Computed values

LiAlSe2 in I-42d, -1.6% uniaxial strain along [100] | r2SCAN | computed band gap 3.55 eV [observed: unstrained LiAlSe2 (Pna21): band gap = 3.6 eV (powder, optical band gap)]
orthorhombic ordered SnSe$_{0.5}$S$_{1.5}$ in Pmc2$_1$ | LDA | computed band gap 0.00 eV
monoclinic Bi2 Cl8 Hg3 S2 in C2/m, biaxial ε$_∥$ = -0.8%, (100) plane | HSE06@PBE | computed band gap 4.04 eV [observed: unstrained Bi2 Cl8 Hg3 S2 (C2/m): band gap = 3.26 eV (optical measurement)]
CrSn2 in P6222, -1.5% biaxial strain in the (0001) plane | optB88-vdW | computed band gap 0.00 eV
monoclinic Al4 N1 P2 Sb1 in Pm | r2SCAN | computed band gap 0.00 eV
pyrochlore Ca$_2$Ta$_2$O$_7$, +1.6% uniaxial strain parallel to [111] | v2-sregTM | computed band gap 2.57 eV
monoclinic Nb1 O14 Sb3 Sr4 in Cm, biaxial ε$_∥$ = +1%, (001) plane | HSE06 | computed band gap 2.18 eV
Tl2MnSnTe4 in I-42m, +1% biaxial strain in the (001) plane | HSE06 | computed band gap 1.15 eV
rhombohedral Ni3 Te4 in R-3m, at a pressure of 20 GPa | optB88-vdW | computed band gap 0.00 eV
monoclinic Nb2 O7 V2 in C2/m, lattice fixed to that of V$_2$Ti$_2$O$_7$ | HSE06 | computed band gap 0.00 eV
monoclinic Hg1 Li2 Se4 Si1 in C2 | PBEsol+D3(BJ) | computed band gap 1.97 eV
InAl3PSb3 in Pmm2 | LDA | computed band gap 0.41 eV